Simulation summary

Q: What does hybrid DFT (HSE06) give for Ag₂Br₆Pd (P3̄1c, #163)?
A: The calculated least direct gap is 0.88 eV.

Task: estimate the r2SCAN+U result for Cu₂MnO₇P₂ (C2/c, #15).
Answer: volume 12.0 Å³/atom

Q: What does the learned potential PET-MAD, at its own relaxed structure and not DFT's give for potassium tetratungstate (Fmm2, #42)?
A: The volume in a learned potential, at its own relaxed structure is 12.97 Å³ per atom, the formation energy in a learned potential, at its own relaxed structures is -2.305 eV per atom and the energy above rivals in a learned potential, at its own relaxed structures is 70 meV per atom.

Q: What does DFT (r2SCAN) give for B1 thorium monoselenide?
A: The bulk modulus is 107 GPa.
In the lab, ThSe (Fm-3m) shows a bulk modulus of 125 GPa.

Q: What does DFT (r2SCAN) give for Co₄F₁₃Tl₃ (I4/mmm, #139)?
A: The density is 6.82 g/cm³, the energy above competing phases is 72 meV/atom and the cohesive energy is 3.92 eV/atom.

Task: estimate the r2SCAN+rVV10 result for F₃H₃O₃Y₂ (P6̄, #174).
Answer: formation energy -3.03 eV/atom

Q: What does DFT (PBE) give for K2AgP (Cmcm)?
A: The magnetic moment is 0.00 μB/atom.

Task: estimate the DFT (r2SCAN) result for Br₄F₂Tl₂V (I4/mmm, #139).
Answer: strongest hopping in the frontier d bands 0.035 eV, spread of the frontier d orbitals' levels 0.00 eV, width of the frontier d band 0.58 eV and dimensions in which the strong hoppings join the ions 3

Task: estimate the PBEsol+U+V result for strontium copper oxychloride (I4/mmm, #139) (element: Cu).
Answer: mean U by linear response 9.75 eV, mean V to the ligands by linear response 0.76 eV and d share of the valence-band top by PBEsol+U+V 4 %

Q: What does DFT (r2SCAN) give for Al₄C₆Zr₃ (R3̄m, #166)?
A: The density is 4.76 g/cm³, the energy above competing phases is 33 meV/atom, the cohesive energy is 6.52 eV/atom and the states at Fermi level is 0.15 per eV per atom.

Q: What does r2SCAN+rVV10 give for LaNaOs₄P₄ (C2/m, #12) (without spin polarization)?
A: The formation energy is -0.62 eV/atom.

Task: estimate the DFT (PBE) result for Li2BC5 (P2/m).
Answer: formation energy -0.13 eV/atom

Q: What does DFT (r2SCAN) give for Ba₃CuO₅Sr (Pmmn, #59)?
A: The calculated band gap is 1.12 eV.

Q: What does r2SCAN+rVV10 give for CsCu2IBr2 (Cmcm)?
A: The density is 5.07 g/cm³, the energy above competing phases is -4 meV/atom and the cohesive energy is 3.12 eV/atom.

Task: estimate the DFT (r2SCAN) result for Eu3As2O6 (R-3m).
Answer: magnetic moment 1.91 μB/atom

Task: estimate the DFT (r2SCAN) result for Br₆MoRb₂ (I4/mmm, #139).
Answer: formation energy -1.34 eV/atom

Q: What does hybrid DFT (HSE06) give for RbCuO2 (Cmcm)?
A: The calculated least direct gap is 3.42 eV.

Q: What does DFT (PBE) give for EuGe (Pnma, #62)?
A: The volume is 26.1 Å³/atom.

Q: What does the learned potential PET-OMATPES, at its own relaxed structure and not DFT's give for Hf2Co3In (R-3m)?
A: The volume, as a learned potential alone relaxes it is 15.71 Å³ per atom, the formation energy, as a learned potential alone relaxes it is -0.109 eV per atom and the energy above rivals, as a learned potential alone relaxes it is 228 meV per atom.

Q: What does DFT (r2SCAN) give for SrSi2 (P6/mmm)?
A: The formation energy is -0.36 eV/atom.
As measured, SrSi2 (I41/amd) has a formation enthalpy of -120.9 kJ/mol (298 K, Knudsen effusion mass spectrometry and weight loss).

Task: estimate the r2SCAN+U result for CuF₇V (P2₁/m, #11).
Answer: density 3.25 g/cm³ and energy above competing phases 53 meV/atom

Q: What does DFT (r2SCAN) give for Be₂F₇Lu (C2/m, #12)?
A: The density is 2.75 g/cm³, the energy above competing phases is 76 meV/atom and the cohesive energy is 5.59 eV/atom.

Task: estimate the hybrid DFT (HSE06) result for BrF₃Si (R3m, #160).
Answer: calculated least direct gap 6.80 eV

Task: estimate the DFT (PBE) result for CaCu₃O₁₂V₄ (Im3̄, #204).
Answer: density 5.31 g/cm³, energy above competing phases 116 meV/atom, cohesive energy 5.51 eV/atom and states at Fermi level 0.28 per eV per atom

Q: What does DFT (r2SCAN) give for TiH (P-42m)?
A: The volume is 9.9 Å³/atom.

Task: estimate the hybrid DFT (HSE06) result for Li₅SbSnZn (R3m, #160).
Answer: calculated band gap 0.25 eV

Task: estimate the DFT (r2SCAN) result for FeNa₂S₄Sn (I4̄, #82).
Answer: volume 24.9 Å³/atom

Q: What does DFT (r2SCAN) give for AuIrMg₂ (Fm3̄m, #225)?
A: The volume is 15.8 Å³/atom.

Task: estimate the r2SCAN+U result for CaFe₇O₁₂ (Immm, #71).
Answer: calculated band gap 0.63 eV

Task: estimate the r2SCANh result for antifluorite rubidium selenide (Fm3̄m, #225).
Answer: calculated band gap 2.72 eV

Q: What does DFT (r2SCAN) give for Co₃InPt₄ (P4/mmm, #123)?
A: The density is 15.37 g/cm³, the energy above competing phases is 62 meV/atom, the cohesive energy is 5.13 eV/atom and the states at Fermi level is 0.49 per eV per atom.

Q: What does DFT (r2SCAN) give for Cl₅CuNaTl₂ (C2/c, #15)?
A: The largest atomic moment is 0.55 μB, the magnetisation is 0.05 T and the lead of parallel spins over the best other order is 1 meV per magnetic atom.